Computed values

| Crystal | Space group | experiment | Functional | Remark | E_form [eV atom⁻¹] |
|---|---|---|---|---|---|
| CdI2-type manganese(II) iodide | - | formation enthalpy -59.3 kcal/mol (298 K) | BLYP | it relaxed far from the starting structure | -0.48 |
| ZnWO4 | P2/c | formation enthalpy -1231 kJ/mol (298 K, Kubaschewski's thermochemical tables) | DFT-LDA | - | -2.25 |
| monoclinic Rb5Li6B11O22 | C2 | - | BEEF-vdW | - | -2.35 |
| cubic cesium silver indium chloride | - | - | GGA-PBEsol | - | -1.45 |